We ran DFT (r2SCAN) on Be4WO7 in F-43m, cubic and found that its ΔEf is -2.7 eV atom⁻¹. When SrTeBr in P4/nmm is calculated with r2SCAN+rVV10, the ΔEf is -1.8 eV atom⁻¹. Experiment gives Hg2SO4 (P2/c) a formation enthalpy of -740 kJ/mol (298.15 K, CODATA evaluation of measurements). We ran r2SCAN+rVV10 on Hg2SO4 (mercurous sulphate) in C2/c, monoclinic and found that its ΔEf is -1.1 eV atom⁻¹. When ordered Cs0.5Rb0.5PdTe2 in C2221, orthorhombic is calculated with r2SCAN+rVV10, the ΔEf is -0.7 eV atom⁻¹. We ran DFT (r2SCAN) on CaAg2Ge2 in I4/mmm and found that its ΔEf is -0.3 eV atom⁻¹. We ran r2SCAN+rVV10 on Rb2WSe4 in Pnma and found that its ΔEf is -1.0 eV atom⁻¹. When Rh2BeP2 in P42/nmc, tetragonal is calculated with DFT (r2SCAN), the ΔEf is -0.5 eV atom⁻¹. We ran r2SCAN+rVV10 on Ba6N3HI2 in P-3m1, trigonal and found that its ΔEf is -1.1 eV atom⁻¹. We ran DFT (r2SCAN) on HgMo6S8 in R-3, rhombohedral and found that its ΔEf is -0.7 eV atom⁻¹. We ran DFT (PBE) on Ba4CdSn6 in P-6m2, hexagonal and found that its ΔEf is -0.6 eV atom⁻¹. When K7O2Br3 in I4/mmm, tetragonal is calculated with vdW-DF-cx, the ΔEf is -1.5 eV atom⁻¹. We ran DFT (r2SCAN) on RaIF in P4/nmm and found that its ΔEf is -3.1 eV atom⁻¹. When LiIr2O6 in R3 is calculated with DFT (r2SCAN), the ΔEf is -1.0 eV atom⁻¹. When SnPO3F (stannous monofluorophosphate) in Cc, monoclinic is calculated with DFT (PBEsol), the ΔEf is -2.1 eV atom⁻¹. We ran r2SCAN+rVV10 on Cs3In4Sb4 in I4/mmm, tetragonal and found that its ΔEf is -0.4 eV atom⁻¹. We ran DFT (r2SCAN) on Mg2SnO4 in R3m and found that its ΔEf is -2.4 eV atom⁻¹. We ran r2SCAN+rVV10 on LaRhC2 in Amm2, orthorhombic and found that its ΔEf is -0.4 eV atom⁻¹. We ran DFT (PBEsol) on Nb2Au in P4/nmm and found that its ΔEf is -0.1 eV atom⁻¹. We ran r2SCAN+rVV10 on Ta2BS2 in R-3m, rhombohedral and found that its ΔEf is -1.1 eV atom⁻¹. We ran r2SCAN+rVV10 on MoGeSi in I4mm, tetragonal and found that its ΔEf is -0.3 eV atom⁻¹. We ran r2SCAN+rVV10 on ordered In0.5Ga0.5S in Cm, monoclinic and found that its ΔEf is -0.7 eV atom⁻¹. When BaLaAlO4 in I4mm, tetragonal is calculated with DFT (r2SCAN), the ΔEf is -3.3 eV atom⁻¹. We ran DFT (r2SCAN) on ZrNbSe in P4/nmm, tetragonal and found that its ΔEf is -0.9 eV atom⁻¹. We ran r2SCAN+rVV10 on K3In5Se8 in P422 and found that its ΔEf is -1.0 eV atom⁻¹. We ran r2SCAN+rVV10 on HgV2O6 in P-1 and found that its ΔEf is -2.1 eV atom⁻¹. When K2CaSiTe4 in I-42m is calculated with r2SCAN+rVV10, the ΔEf is -1.0 eV atom⁻¹. We ran hybrid DFT (HSE06) on Be3PdS4 in P42/mmc, tetragonal and found that its ΔEf is -1.0 eV atom⁻¹. We ran DFT (r2SCAN) on Li4GeO4 (lithium orthogermanate) in Cmcm, orthorhombic and found that its ΔEf is -2.1 eV atom⁻¹. We ran DFT (r2SCAN) on ZrMoGa in I4/mmm, tetragonal and found that its ΔEf is -0.5 eV atom⁻¹. We ran DFT (r2SCAN) on RhAsS in P213 and found that its ΔEf is -0.7 eV atom⁻¹. We ran DFT (r2SCAN) on La5MgPdCu in Amm2, orthorhombic and found that its ΔEf is -0.2 eV atom⁻¹. When Lu7HfCu8Si8 in P-3m1, trigonal is calculated with DFT (r2SCAN), the ΔEf is -0.7 eV atom⁻¹.